## RuIr3Co, (001) film, about 10 Å thick (on the ordered crystal's own axes), with Ni for the outermost Ir
HSE06 results
remark: doubtful
work function: 4.46 eV

## InTi2Hf in P4/mmm, Zn substitutional on In, 1 in 8
HSE06 results
density of states within about 0.4 eV of the Fermi level: 0.791 states/eV per atom

## RuLa5Se4 (110) in I4/m, 13.4 Å film
rMS-RPBEl results
calculated band gap: 0.00 eV

## Pd4W in R-3m, Pt substitutional on Pd (next to 12 Pd), 1 in 28
BEEF-vdW results
density of states within about 0.4 eV of the Fermi level: 1.124 states/eV per atom

## AlGa2ScO6 (001) in C2/c, 7.7 Å film
PBEsol results
calculated band gap: 2.46 eV

## NiEr2BaO5 in Immm
v2-sregTM results
density of states within about 0.2 eV of the Fermi level: 0.600 states/eV per atom
spin polarisation near the Fermi level: -75.77 %
largest spin moment on one atom: 2.933 μB
experiment: ordered moment = 7.9 μB (for Er, 4 K, neutron powder diffraction)

## PdZr2Se6 (001) in C2/m, 10.1 Å film
PBEsol results
density of states within about 0.2 eV of the Fermi level: 0.601 states/eV per atom

## La2OS2 in Ibam, As substituting for O, 1 in 6
r2SCAN results
lattice constant a: 6.571 Å
lattice constant b: 11.68 Å
lattice constant c: 6.072 Å
mean distance from the doped site to its 4 nearest neighbours: 2.669 Å
change in volume per atom: 3.031 %

## BiSc2LiO6 in R3, neutral Sc vacancy (site 2 of 2), 40-atom cell
PBEsol+U results
net spin moment of the cell: 2.998 μB
largest spin moment on one atom: 0.537 μB

## CaIr2SiGe in P4/nmm
MACE-MPA-0 (machine-learned potential) results
shear modulus (Hill average): 42.63 GPa
Young's modulus (Hill average): 116.3 GPa
elastic constant C11: 199.3 GPa
elastic constant C12: 95.28 GPa
elastic constant C13: 123.2 GPa
elastic constant C33: 202.3 GPa

## Ga2InSb3 in P3m1, Si substitutional on Sb (site 3 of 6), 1 in 18
PET-OMat-S+D3(BJ) (machine-learned potential) results
substitution energy: 0.60 eV

## W3MoSi4Ge4 in Immm
PET-OMat-S (machine-learned potential) results
bulk modulus: 185 GPa

## Fr2AsOF5 in I4mm
PET-MAD-S 1.6 (machine-learned potential) results
shear modulus (Hill average): 7.18 GPa
Young's modulus (Hill average): 19.50 GPa
elastic constant C11: 45.88 GPa
elastic constant C12: 9.97 GPa
elastic constant C13: 15.53 GPa
elastic constant C33: 32.38 GPa

## AgAu5 (100) in Cmmm, 12.4 Å film
HSE06 results
remark: doubtful: it includes the strain energy of another functional's geometry
surface energy: 0.95 J/m2

## W4NbTa2 in Cm, vanadium substitutional on Ta (8-fold site), 1 in 8
r2SCAN results
lattice constant a: 4.557 Å
lattice constant b: 3.194 Å
lattice constant c: 16.07 Å
mean distance from the doped site to its 8 nearest neighbours: 2.759 Å
change in volume per atom: -0.881 %

## BiSn2SbSe4S in Cm
PBE0 results
remark: doubtful: it includes the strain energy of another functional's geometry
energy of mixing from Sn2BiSbSe5 and Sn2BiSbS5 in the Cm structure: 14.42 meV/atom

## PtAu3 in P-6m2, (11-20) surface, 8.4 Å film
EAM (force field) results
surface energy: 0.72 J/m2

## Zn2CdS3 (10-10) in P31m, 5.8 Å film
SG4 results
electron affinity: 3.55 eV

## KZnP, (11-20) film, about 8 Å thick, with Cs for the outermost K
HSE06 results
ionization energy: 3.40 eV

## SnIr6Sc5 in C2/m, Nb substitutional on Sc (site 2 of 3), 1 in 10
PBEsol results
density of states within about 0.4 eV of the Fermi level: 0.332 states/eV per atom

## MoWGe4 (010) in Cmmm, 16.4 Å film
vdW-DF3-opt2 results
density of states within about 0.2 eV of the Fermi level: 0.577 states/eV per atom

## Pt2Pd7 in P-62m, (10-10) surface, 6.6 Å film
HISS results
calculated band gap: 0.00 eV

## Sn3Pd2Mg8 (100) in Cmmm, 8.7 Å film
r²SCAN+rVV10 results
calculated band gap: 0.00 eV

## Zn2HgCdS4 in I-4, neutral antisite Hg on the Cd sublattice, 32-atom cell
PBEsol results
calculated widest gap near the Fermi level: 0.855 eV
calculated gap between filled and empty levels: 0.855 eV